Simulation summary

Crystal & Symmetry & experiment & Functional & Cell volume per atom [A^3/atom] \\
\hline
monoclinic MoWAu$_{10}$ & C2/m & - & EAM (force field) & 17.2 \\
Cd2P2O7 & C2/m & Cd2P2O7 (P-1): volume = 12.12 Å³/atom (292 K, diffraction) & PBEsol & 12.4 \\